Computed values

monoclinic S4 Ti1 Zr1 (space group P2₁/m, monoclinic), (010) face, d_slab = 7.3 Å | PBEsol | IP 6.00 eV
Br5 I3 Mg4, atomically thin sheet | LDA | electron affinity (EA) 2.70 eV
trigonal S2 Ti1 (space group P3̄m1, trigonal) | PBE+D3(BJ) (remark: doubtful: the average over energy may be far from the value at the Fermi level itself, and can even change the other way) | density of states within about 0.2 eV of the Fermi energy 0.178 states/eV per atom
K2ClBr (space group P4/mmm) | PET-OMat-S (machine-learned potential) | volume per atom 35.3 Å^3/atom
tetragonal Pb2 S1 Se1 (space group P4/mmm, tetragonal), (110) face, d_slab = 8.9 Å | LDA | γ_surf 0.38 J m-2
monoclinic Al1 O4 Ta1 (space group P2/c, monoclinic) | GLLB-SC | calculated lowest direct band-gap energy E_dir 6.432 eV
tetragonal Ba2 Nb1 O6 Ti1 (space group P4/mmm, tetragonal), neutral v_{O} defect (next to 1 Nb and 1 Ti), supercell size: 30 atoms, reference: pure elements | PBEsol | E_form 6.29 eV
orthorhombic Hf1 O2 (space group Pca2₁, orthorhombic), (100) face, d_slab = 7.8 Å | SevenNet-l3i5 (machine-learned potential) | γ_surf 1.09 J m-2
monoclinic Ge1 S1 Se1 (space group P2/m, monoclinic), atomically thin sheet, 1 layer thick | PBE+D3(BJ) | cleavage energy 0.36 J m-2
wurtzite InP (space group P63mc), (11-20) surface, 8.4 Å film | r2SCAN+D3(BJ)-ATM | γ_surf 0.74 J m-2; vs measured: InP (F-43m): surface energy = 0.86 J/m² (single crystal, (110) face, indentation bend fracture)
trigonal Mo1 S1 Te3 W1 (space group P3̄m1, trigonal), Sb_{Te} defect (site 1 of 3), 1/18 substitution | rev-vdW-DF2 | substitution energy E_sub 1.01 eV
orthorhombic Ge2 S1 Se1 (space group Pmc2₁, orthorhombic), atomically thin sheet, 1 layer thick | rev-vdW-DF2 | IP 4.79 eV; vs measured: Ge2 S1 Se1 (alloy, Pnma): ionisation energy = 5.6 eV (XPS)
monoclinic Pt1 S1 Se1 (space group P2₁/c, monoclinic) | MACE-MPA-0 (machine-learned potential) (remark: doubtful: it relaxed to a cell whose proportions differ from the given one's by over 8%) | E_form -0.27 eV per atom
Sb2 Se3, atomically thin sheet | PBE+D3(BJ) | IP 5.33 eV
tetragonal As4 In5 Sb1 (space group I4̄m2, tetragonal), (100) face, d_slab = 6.6 Å | r2SCAN | calculated electronic band gap 0.41 eV
tetragonal Ba3 Cl4 F4 Sr1 (space group I4mm, tetragonal) | PBE | calculated electronic band gap 5.50 eV